DFT results

r²SCAN gives CsKH2S2 (Pm) a volume of 27.7 Å³/atom.

HSE06 gives the cesium silver aluminum fluoride CsAgAlF6 (C2) (remark: without LO-TO splitting) a highest zone-center phonon of 618 cm-1.

GGA-PBEsol gives CdHgZn5S7 (R3m) a calculated smallest direct gap of 0.895 eV.

r²SCAN predicts that the potassium sodium silver oxide K4NaAg3O4 (I-42m) (remark: doubtful: the cell and its end members may not have kept one structure) has an energy of mixing from KNaO and KAgO in the P4/nmm structure of 3.661 meV/atom.

optB86b-vdW gives In3Ga2As2Sb3 (R3m) a calculated band gap of 0.00 eV.

r²SCAN gives NiPt2Ag3Bi6 (R-3) a volume of 23.9 Å³/atom.

HSE06 gives Y3HfZn4 (P4/mmm) a calculated band gap of 0.00 eV.

PET-OMAD-S (machine-learned potential) gives InAl2P2Sb (Imm2) a formation energy of -0.30 eV/atom.

LDA gives tetragonal Fe2B (I4/mcm) a density of states within about 0.2 eV of the Fermi level of 0.935 states/eV per atom, a spin polarisation near the Fermi level of -9.16 % and a largest spin moment on one atom of 1.665 μB. When it is measured, the ordered moment is 1.9 μB (tetragonal CuAl2-type, for Fe).

WC predicts that Mo3In (Pm-3n) has a lowest optical phonon at the zone centre (negative if imaginary) of 90.37 cm⁻¹.

HSE06 predicts that CaCu4Tl (F-43m) (remark: without LO-TO splitting) has a highest zone-center phonon of 222 cm-1.

HSE12 gives FrRuCl2F4 (P-1) (remark: not the ground state) a volume of 24.4 Å³/atom.

GGA-PBEsol gives GaAl2Sb3 (I-4m2) (at 1 GPa) a volume of 28.6 Å³/atom.

SG4 predicts that the rubidium lithium yttrium chloride RbLi2YCl6 (R-3) has a static dielectric constant of 7.3.

r²SCAN+SOC gives the barium gold lead telluride BaAu2PbTe4 (I222) a formation energy of -0.57 eV/atom.

GGA-PBEsol gives Rb2Mg2AsBi (P4mm) an electron effective mass of 0.08 m_e.

r²SCAN gives the cesium scandium sulfide CsScS2 (P63/mmc) (at 6 GPa) a change in volume of -9.233 %.

r²SCAN+D3(BJ) gives ordered AuBr1.5Cl0.5 (Pm) (at 4 GPa) a calculated band gap of 0.00 eV.

GGA-PBEsol gives the yttrium scandium aluminum nitride Y3Sc2AlN6 (Cmmm) a lowest optical phonon at the zone centre (negative if imaginary) of -286.3 cm⁻¹.

r²SCAN gives the strontium platinum selenide SrPtSe6 (P-1) a lowest optical phonon at the zone centre (negative if imaginary) of 31.75 cm⁻¹.

PET-OMAD-S+D3(BJ) (machine-learned potential) gives CdGaAsS (R3m) (-2% biaxial strain in the (0001) plane) a volume of 22.3 Å³/atom.

M11-L predicts that the lithium calcium phosphide LiCaP (P63/mmc) has a calculated band gap of 1.69 eV.

r²SCAN predicts that the rubidium cesium silver phosphide RbCsAg4P2 (I-4m2) (remark: doubtful) has a mean electronic relative permittivity of 7.154 and a long-wavelength refractive index (mean over directions) of 2.675.

HSE06 predicts that Y5InN6 (P2/m) (+0.8% biaxial strain in the (010) plane) has a lattice constant a of 5.987 Å, a lattice constant b of 3.417 Å, a lattice constant c of 8.431 Å, a density of 6.195 g/cm³, a mean distance to the nearest neighbour of 2.411 Å and a shortest distance from Y to its first shell of neighbours of 2.404 Å.

LDA gives La2RuPd intermetallic (P4/mmm) a formation energy of -0.41 eV/atom.

GGA-PBEsol gives the barium zinc gallium silicide BaZnGa2Si (I-4m2) a calculated band gap of 0.00 eV.

BEEF-vdW predicts that FeCuN (P4/nmm) has a volume of 10.3 Å³/atom.

GGA-PBEsol predicts that the potassium platinum selenide K2PtSe2 (Immm) ([100]–[010] shear strain: +2.25%) has a static dielectric constant of 10.3.

PET-OMat-S (machine-learned potential) gives the zirconium niobium titanium germanide ZrNbTi2Ge2 (I4mm) a highest zone-centre vibration of the computed cell of 330.3 cm⁻¹ and an energy of mixing from NbTiGe and ZrTiGe in the I4/mmm structure of -3.229 meV/atom.

GGA-PBEsol gives BaNi2P2 (I4/mmm) (remark: without LO-TO splitting) a highest zone-center phonon of 342 cm-1.

r²SCAN gives CrCo2In (Fm-3m) (on the lattice of TiCo2In) (remark: without LO-TO splitting) a highest zone-center phonon of 229 cm-1.

r²SCAN gives Al3P2As (Pmn21) a lattice constant a of 3.918 Å, a lattice constant b of 11.76 Å, a lattice constant c of 5.531 Å, a density of 2.838 g/cm³ and a mean distance to the nearest neighbour of 2.381 Å.